Calculated properties

[HSE06] H₄Na₂Pd (I4/mmm): computed smallest direct gap = 3.47 eV, computed SOC-corrected band gap = 3.44 eV
[HSE06] C₄₄H₃₀N₄ (P-1): computed smallest direct gap = 1.99 eV, computed SOC-corrected band gap = 1.97 eV
[HSE06] barium pyrosulfate (P-1): computed smallest direct gap = 7.02 eV, computed SOC-corrected band gap = 7.02 eV
[HSE06] Cs₂H₆Si (P-3m1): computed smallest direct gap = 3.36 eV, computed SOC-corrected band gap = 3.26 eV
[HSE06] F₆HfMg (Fm-3m): computed smallest direct gap = 9.73 eV, computed SOC-corrected band gap = 9.72 eV, computed SOC-corrected minimum direct gap = 9.72 eV
[HSE06] Ag₂AsInSe₄ (P1): computed smallest direct gap = 0.99 eV, computed SOC-corrected band gap = 0.72 eV
[HSE06] AgCN₄H₄ (P-1): computed smallest direct gap = 4.42 eV, computed SOC-corrected band gap = 4.08 eV
[HSE06] GeLi₂S₄Zn (Pc): computed smallest direct gap = 4.02 eV, computed SOC-corrected band gap = 3.88 eV [measured: band gap 3.49 eV (β, monoclinic)]
[GW (G0W0@r2SCAN)] hafnium orthosilicate (I4₁/amd): computed smallest direct gap = 8.59 eV, QP weight at the VBM = 0.79, Z_CBM = 0.83, computed SOC-corrected band gap = 8.21 eV, computed SOC-corrected minimum direct gap = 8.59 eV [measured: HfSiO4 (amorphous): band gap 6.0 eV]
[HSE06] BaFe₂O₈P₂ (P1): computed smallest direct gap = 3.66 eV [measured: BaFe2O8P2 (R-3): optical gap 1.5 eV (optical spectroscopy)]
[HSE06] CsFeLiS₂ (Cmme): computed smallest direct gap = 2.14 eV
[HSE06] La3VO5(OH)3 (P21/m): computed smallest direct gap = 3.50 eV
[HSE06] indium(III) fluoride (Pm-3m): computed smallest direct gap = 6.90 eV, computed SOC-corrected band gap = 6.12 eV [measured: InF3 (R-3c): band gap 8.2 eV]
[r²SCAN] Cl₂Cu₂O₆SrTe₂ (P2₁): computed smallest direct gap = 1.32 eV, computed SOC-corrected band gap = 1.30 eV
[HSE06] Co₂Sb₂ScTa (Pmn2₁): computed smallest direct gap = 1.28 eV, computed SOC-corrected band gap = 1.21 eV, computed SOC-corrected minimum direct gap = 1.28 eV
[HSE06] K₂PuTe₆Th₂ (C2/m): computed smallest direct gap = 0.42 eV
[HSE06] PtS₄Ti (P2/m): computed smallest direct gap = 1.29 eV, computed SOC-corrected band gap = 1.23 eV, computed SOC-corrected minimum direct gap = 1.28 eV
[HSE06] BaCu₃O₁₂Ti₄ (Im-3): computed smallest direct gap = 3.28 eV
[HSE06] hydrazine bisborane (Pc): computed smallest direct gap = 7.52 eV, computed SOC-corrected band gap = 7.50 eV
[r2SCAN+U] Mn₄O₁₅Si₅ (P-1): computed smallest direct gap = 1.12 eV
[r2SCAN+rVV10] PuSe2I2 (P-1): computed smallest direct gap = 0.50 eV, computed SOC-corrected band gap = 0.46 eV
[HSE06] AgAl₃As₂Te₂ (P-4m2): computed smallest direct gap = 1.64 eV, computed SOC-corrected band gap = 1.47 eV, computed SOC-corrected minimum direct gap = 1.49 eV
[HSE06] CaCuO₈P₂Sr (P-1): computed smallest direct gap = 4.22 eV
[r²SCAN] MgZrRhIn (F-43m): computed smallest direct gap = 1.35 eV